tetragonal MnAlOsO6 (P-421m) was studied in DFT-r2SCAN, where its shear modulus equals 121 GPa and its Young's modulus equals 311 GPa.

Within DFT-r2SCAN, cubic Mg3GePo4 (Pm-3m) is found to have a bulk modulus of 45 GPa.

hexagonal manganese monophosphide (P63/mmc) was studied in DFT-r2SCAN, where its largest atomic moment equals 3.31 μB, its magnetisation equals 0.00 T, its size of the spin polarisation at Fermi level equals 0.00 % and its lead of parallel spins over the best other order equals -46 meV per magnetic atom. Experimentally, MnP (MnP type, Pnma) has a saturation moment per atom of 0.645 μB (in a saturating field, ferromagnetic state; metamagnetic below 50 K). Experimentally, MnP (Pnma) has an ordered moment of 1.29 μB (for Mn).

Within DFT-r2SCAN, rhombohedral NaLaFe2O6 (R32) is found to have a density of 5.67 g/cm³, a cohesive energy of 5.28 eV/atom and a states at Fermi level of 0.182 per eV per atom.

tetragonal Cu4MoO5 (P4/nmm) was studied in DFT-r2SCAN, where its volume equals 13.6 Å³ per atom.

Within r2SCAN+DMFT at 600 K with a fixed double counting, paramagnetic, cubic NbMn2 (Fd-3m) (double counting: fixed, bands: r2scan, kelvin: 600) is found to have a paramagnet's gap by DMFT of 0.0 eV, a paramagnet's largest lasting local moment along one axis by DMFT of 0.68 μB and a largest instantaneous local moment along one axis by DMFT of 2.13 μB.

tetragonal Fe3Rh5Si2 (P4/mbm) was studied in DFT-r2SCAN, where its magnetic moment equals 1.20 μB per atom.

orthorhombic lithium metaantimonate (Pnna) was studied in DFT-HSE06, where its calculated least direct gap equals 4.28 eV.